Compound & Symmetry & System & Method & Calculated smallest direct gap [eV] & measured \\
\hline
tellurium(IV) oxide (TeO$_{2}$) & C2 & - & hybrid DFT (HSE06) & 4.346 & TeO2 (alpha-TeO2 (paratellurite), P41212): smallest direct gap = 3.79 eV (powder, diffuse reflectance spectroscopy) \\
AlBN$_{2}$ & Pmn2$_{1}$ & -1.5% equibiaxial strain in (001) & hybrid DFT (HSE06) & 6.301 & - \\